Computed values

LDA predicts that ordered HgSe0.75S0.25 (space group Cc, monoclinic) (remark: doubtful: it includes the strain energy of another functional's geometry) has an energy relative to the Pm order of -7.808 meV/atom.
r2SCAN gives fcc gallium a volume of 17.7 Å³/atom. When Ga (Cmcm) is measured, the volume is 18.63 Å³/atom (220 K, diffraction).
PET-OMat-S (machine-learned potential) predicts that Au7Mo (space group P-6m2, hexagonal) has a lowest optical phonon at the zone centre (negative if imaginary) of 42.99 cm⁻¹.
r2SCAN gives Mg2GeO4 (space group I4/mmm) (at 16 GPa) a theoretical smallest direct gap of 4.758 eV. In the lab, Mg2GeO4 (spinel, Fd-3m) shows an optical gap of 5.1 eV (film, spectroscopic ellipsometry).
rVV10 gives SnTiSe4 (space group C2) a volume of 25.1 Å³/atom.
rVV10 gives ZrNb4STe9 (space group Cm, monoclinic) an energy of formation of -0.53 eV/atom.
PBEsol gives AlNi4Zr5 (space group P4/m, tetragonal) (uniaxial strain ε = +1.6% along [110]) a density of states within about 0.2 eV of the Fermi level of 0.703 states/eV per atom, an energy relative to the unstrained cell of 1.517 meV/atom and a uniaxial stress, positive in tension of 1.966 GPa.
TM gives PtSn2HfS8 (space group P3m1, trigonal) (under biaxial strain of +3.6% in the (0001) plane, other dimensions fixed) an onset of strong absorption (10 per μm) of 1.847 eV, a reflectance at 589 nm of 33.74 %, a refractive index at 589 nm of 3.556, an extinction coefficient at 589 nm of 0.842, a refractive index at 193 nm of 2.300 and an extinction coefficient at 193 nm of 1.805.
SevenNet-l3i5 (machine-learned potential) gives Co4NiGe2 (space group R-3m, rhombohedral) ((0001) plane strained biaxially by +0.75%) a volume of 12.5 Å³/atom.
HSE06 predicts that Pb5SSe4 (space group C2/m) (-1% biaxial strain in the (001) plane) has a volume of 28.4 Å³/atom.
PBEsol+D3 predicts that BSe (space group R-3m) (at 4 GPa) has a mean electron mass of 0.32 m_e.
HSE06 gives BiPbRb (space group P63mc, hexagonal) a density of 6.461 g/cm³, a mean distance to the nearest neighbour of 3.287 Å, a lattice constant a of 4.689 Å, a lattice constant c of 13.54 Å and a mean distance from the Bi site to its 3 nearest neighbours of 3.079 Å.
revTPSS gives MnHfC (space group P-62m, hexagonal) ((0001) plane strained biaxially by -0.8%) a density of states within about 0.2 eV of the Fermi level of 0.505 states/eV per atom.
SevenNet-l3i5+D3(BJ) (machine-learned potential) gives TiAlCuSe4 (space group I-4, tetragonal) a volume of 23.0 Å³/atom.
r2SCAN predicts that LuCaSi2 (space group Amm2, orthorhombic) has a transverse speed of sound in a polycrystal of 3.299 km/s and an elastic Debye temperature of 390.0 K.
r2SCAN predicts that RuW2Ta (space group Fm-3m, cubic) (lattice fixed to that of TaW2Ag) has a density of states within about 0.2 eV of the Fermi level of 0.800 states/eV per atom.